Calculated properties

ZnAu (P213) by HSE06 => volume per atom 16.1 Å^3/atom; vs experimental value: ZnAu (Pm-3m): volume = 15.48 Å³/atom (diffraction)
Pt3Ru (P4/mmm) by mBEEF => volume per atom 14.3 Å^3/atom
In2CdPd9 (P-3m1) by optPBE-vdW => volume per atom 16.6 Å^3/atom
PbZn2AuCa (I4mm) by MACE-MPA-0 (machine-learned potential) => volume per atom 23.1 Å^3/atom